First-principles data

formula  space group  system  method  remark  result  observed
M'-type GdTaO4  -  (001)-plane biaxial strain: +1%  PBEsol  -  volume 12.6 Å³/atom  unstrained GdTaO4 (P2/c): volume 12.61 Å³/atom (diffraction)
Rb2SeF4Br2  I4/mmm  -  r2SCAN  doubtful  mean electron mass 0.60 m_e  -
Zr2Pt2AlSb  I-42d  -  DSH  -  theoretical smallest direct gap 1.277 eV  -
Sn7C  Pm  +5.4% shear, axes [001] and [010]  HSE06  -  density of states within about 0.2 eV of the Fermi level 0.138 states/eV per atom; energy relative to the unstrained cell 7.309 meV/atom; shear stress 1.477 GPa  -